Computed values

HSE06@PBE run on tetragonal ZrHfBa2O6 (P4/mmm, #123), [110] axis strained by -1.5%, remaining dimensions unchanged finished: calculated Eg = 5.13 eV
PET-OMat-S (machine-learned potential) run on cubic NiVSi (F-43m, #216) finished: longitudinal acoustic velocity (polycrystalline average) = 6.752 km/s, S-wave velocity of the polycrystalline material = 3.600 km/s, θD from the mean sound velocity = 501.3 K
PBE run on CuMnO2 (P-1), at 3 GPa finished: me* = 0.88 m_0
PBEsol run on zinc-blende GaSb (F-43m, #216), (001) biaxial strain, ε = +1% finished: total energy per atom referenced to zero strain = 1.199 meV per atom, ⟨σ∥⟩ (tension positive) = 0.769 GPa
LAK run on TiTa3Mo4 (Cmm2), +1% biaxial strain in the (010) plane finished: DOS within ~0.2 eV of EF = 0.901 states/eV per atom
PBE+D3(BJ) run on tetragonal CaLi4N2 (I4_1/amd, #141), (001) biaxial strain, ε = +2.4% finished: total energy per atom referenced to zero strain = 6.720 meV per atom, ⟨σ∥⟩ (tension positive) = 3.422 GPa
PW91 run on WMo3N2 (Cm), -4.5% biaxial strain in the (001) plane, other dimensions held finished: DOS within ~0.4 eV of EF = 0.573 states/eV per atom
optB88-vdW run on ZrNBr, 2D slab, under an in-plane biaxial strain of +2% finished: valence band maximum below the vacuum level = 6.66 eV
PBEsol run on monoclinic Nb2Zr2Si3Ge (Pm, #6) finished: enthalpy of formation = -0.49 eV/atom
PBE run on rhombohedral NbTaAg2O6 (R3, #146) finished: calculated Eg = 2.01 eV
MACE-MPA-0 (machine-learned potential) run on HfTiSiGe (Pm) finished: enthalpy of formation = -0.67 eV/atom
PBEsol run on monoclinic Sn2Hf2S7Se (Cm, #8) (remark: doubtful: the gap is so narrow that the bands may be inverted) finished: me* = 0.42 m_0
PBE run on orthorhombic Hf2LaKO6 (Amm2, #38) finished: V/N = 14.1 Å³/atom
r²SCAN run on Cu3NbSe2S2 (Cmm2), -1% biaxial strain in the (001) plane finished: first-shell Se bond distance (max.) = 2.471 angstrom, strain perpendicular to the (001) plane = 0.346 %
rev-vdW-DF2 run on rhombohedral GeGa2Te4 (R3m, #160), (0001) biaxial strain, ε = +0.8% finished: V/N = 27.3 Å³/atom
PBEsol run on tetragonal Al3Cu2Co (P4/mmm, #123) finished: DOS within ~0.2 eV of EF = 0.344 states/eV per atom, electron spin polarization in an energy window around EF = -16.73 %, maximum site-projected spin moment = 0.442 μ_B
PBE run on monoclinic SnHfO4 (P2_1/m, #11) (remark: doubtful) finished: reciprocal of the direction-averaged inverse hole effective mass = 1.678 m_0
r2SCAN+D3(BJ) run on TaW2MoS8 (Pmm2), +4.5% shear strain between [100] and [001] finished: DOS within ~0.4 eV of EF = 0.202 states/eV per atom, total energy per atom referenced to zero strain = 10.11 meV per atom, shear stress τ = 3.945 GPa
WC run on rhombohedral Co9WTa2 (R3m, #160) finished: DOS within ~0.4 eV of EF = 0.950 states/eV per atom
HSE06 run on tetragonal NbRuO4 (I-4m2, #119) finished: net magnetic moment μ = 0.17 μB/atom
PET-MAD-S 1.6 (machine-learned potential) run on tetragonal In3Au3N2As2 (P4mm, #99) (remark: without LO-TO splitting) finished: highest-frequency Γ mode without LO–TO splitting = 538 1/cm
GFN1-xTB (tight binding) run on monoclinic GeSi2N4 (P2_1/m, #11), (010) biaxial strain, ε = +0.5% finished: calculated minimum direct band gap = 3.752 eV
rev-vdW-DF2 run on GeBi2Te4 (R-3m) finished: reciprocal of the direction-averaged inverse hole effective mass = 0.088 m_0
GFN1-xTB (tight binding) run on rhombohedral Bi3Se4 (R-3m, #166) finished: V/N = 25.8 Å³/atom; vs observed: volume = 29.67 Å³/atom (diffraction)